NaTl-type InLi by DFT (r2SCAN) -> polycrystalline shear modulus G 20.1 GPa, E_iso 51.2 GPa, ν (polycrystalline) 0.271, elastic stiffness c11 47.4 GPa, elastic stiffness c12 32.3 GPa, elastic stiffness c13 32.3 GPa [experimental value: C11 = 55.89 GPa (single crystal, 293 K, ultrasonic), C12 = 41.69 GPa (single crystal, 293 K, ultrasonic)]
PdH (Fm-3m) by BLYP -> lattice parameter a 4.216 Å [experimental value: a = 4.11 Å (β, NaCl type, extrapolated to stoichiometric PdH)]
Pb7O4(BO3)Br3 (C2/c) by B3LYP (remark: it relaxed far from the starting structure) -> mean atomic volume 24 Å³ per atom [experimental value: volume = 21.17 Å³/atom (293 K, diffraction)]
orthorhombic Cs₂Ge₃MgSe₈ (P2₁2₁2₁) by r²SCAN+D3 -> E_form -0.8 eV atom⁻¹
gaspéite (CNiO₃) by RPBE (remark: in its own antiferromagnetic order) -> magnetization M 0.0 μB per atom
cubic Cr₃Si (Pm3̄n) by PBE0 (remark: in the listed cell's axes, as a mean over any domains of the calculated R-3c structure) -> elastic stiffness c11 179 GPa, elastic stiffness c12 57.8 GPa, elastic stiffness c13 57.8 GPa, elastic stiffness c33 179 GPa, elastic stiffness c44 85.0 GPa, elastic stiffness c66 85.0 GPa [experimental value: C11 = 415.5 GPa (single crystal, ultrasonic wave speeds), C12 = 98.7 GPa, C44 = 129 GPa]
ferroelectric LiNbO₃ by BEEF-vdW -> E_form -2.6 eV atom⁻¹ [experimental value: formation enthalpy = -1365.2 kJ/mol, or -2.8299 eV/atom (hexagonal, 298 K)]
chalcopyrite MgSiP2 (I-42d), on the r2SCAN structure by r²SCAN0 -> computed min. direct gap 2.82 eV [experimental value: band gap = 2.34 eV (chalcopyrite, UV-vis-NIR transmittance)]